MoW3 (space group Immm), +2% biaxial strain in the (010) plane by optB88-vdW → volume per atom 16.4 A^3/atom
TiNbO4 (space group Cmmm) by HSE06 → volume per atom 11.0 A^3/atom
triclinic BiSbNb₂O₈ (space group P-1, triclinic) by PBEsol → volume per atom 13.5 A^3/atom
orthorhombic TiAuZnGa (space group Pmmm, orthorhombic) by PBEsol → volume per atom 15.3 A^3/atom
rhombohedral Ag₃LuBr₆ (space group R3, rhombohedral) by SevenNet-l3i5 (machine-learned potential) → volume per atom 29.2 A^3/atom
monoclinic CaInBi₂ (space group C2/m, monoclinic) by r2SCAN → volume per atom 29.5 A^3/atom
bcc Li, -1.2% uniaxial strain parallel to [001] by HSE06 → volume per atom 20.8 A^3/atom [lab value: unstrained Li (Im-3m): volume = 21.61 Å³/atom (293 K, diffraction)]
hexagonal AlN (space group P6₃/mmc, hexagonal) by r2SCAN → volume per atom 8.4 A^3/atom [lab value: AlN (P63mc): volume = 10.43 Å³/atom (diffraction)]
tetragonal YTaAs (space group I4/mmm, tetragonal), (001)-plane biaxial strain: +2.25% by r2SCAN → volume per atom 21.0 A^3/atom
cubic Co₄Al₃Si (space group Im-3m, cubic) by HSE06 (remark: doubtful) → volume per atom 11.1 A^3/atom
monoclinic Cd₄SeS₂Te (space group Pm, monoclinic) by Stillinger-Weber (force field) → volume per atom 27.6 A^3/atom
orthorhombic TiMoPt₂Al₄ (space group Pmmm, orthorhombic) by HSEsol → volume per atom 14.6 A^3/atom
tetragonal SrAuZn₃ (space group I4mm, tetragonal) by r2SCAN+SOC → volume per atom 20.5 A^3/atom
Zr3Sn2S5Se5 (space group P3m1) by HSE06+D3(BJ) → volume per atom 22.8 A^3/atom
tetragonal MgCd₂HgSe₄ (space group I-42m, tetragonal) by r2SCAN → volume per atom 28.3 A^3/atom
1T-HfSe2 (space group P-3m1), +0.75% biaxial strain in the (0001) plane by r2SCAN+D3(BJ) → volume per atom 25.4 A^3/atom
Y2SeO5 (space group Aem2) by rVV10 → volume per atom 14.7 A^3/atom
YAgAs (space group P-6m2) by TM → volume per atom 20.9 A^3/atom
Hf2Zr4B3C (space group C2) by WC → volume per atom 16.1 A^3/atom
hexagonal NbRu₅ (space group P-62m, hexagonal) by HSE06 → volume per atom 13.9 A^3/atom
tetragonal VAu₃ (space group P4/nmm, tetragonal) by r2SCAN+SOC → volume per atom 16.4 A^3/atom
tetragonal YGa₃N₄ (space group I-42m, tetragonal) by r2SCAN+rVV10 → volume per atom 12.8 A^3/atom
tetragonal PtS (space group P4₂/mmc, tetragonal) by PBEsol → volume per atom 18.3 A^3/atom [lab value: volume = 18.36 Å³/atom (diffraction)]
tetragonal Ag₃BiS₄ (space group I-42m, tetragonal) by HSE06 → volume per atom 25.3 A^3/atom